First-principles data

Task: estimate the LDA result for BaAl2HfO6 (R32).
Answer: atomic volume 10 Å³/atom

Task: estimate the GGA-PBEsol result for Au4InSn (C2) ((001) biaxial strain, ε = +0.8%).
Answer: atomic volume 19 Å³/atom

Task: estimate the GGA-PBE result for Zr4V4W3Re (C2/m) (uniaxial [100] strain of -1%).
Answer: atomic volume 17 Å³/atom

Task: estimate the LDA result for TiCo2Al (P4/mmm) (uniaxial [001] strain of -3%).
Answer: atomic volume 11 Å³/atom

Task: estimate the r²SCAN result for K2PtCl6-type rubidium hexachlorohafnate.
Answer: atomic volume 29 Å³/atom

Task: estimate the GGA-PBEsol result for IrNi3Si4 (Pm) ((010) biaxial strain, ε = -1.5%).
Answer: atomic volume 12 Å³/atom

Task: estimate the r2SCAN+rVV10 result for TaRuC2 (P-6m2) (under an applied pressure of 3 GPa).
Answer: atomic volume 10 Å³/atom

Q: What does MACE-MPA-0 (machine-learned potential) give for scheelite-type hafnium germanate?
A: The atomic volume is 11 Å³/atom.
Measurements on HfGeO4 (I41/a) find a volume of 10.34 Å³/atom (diffraction).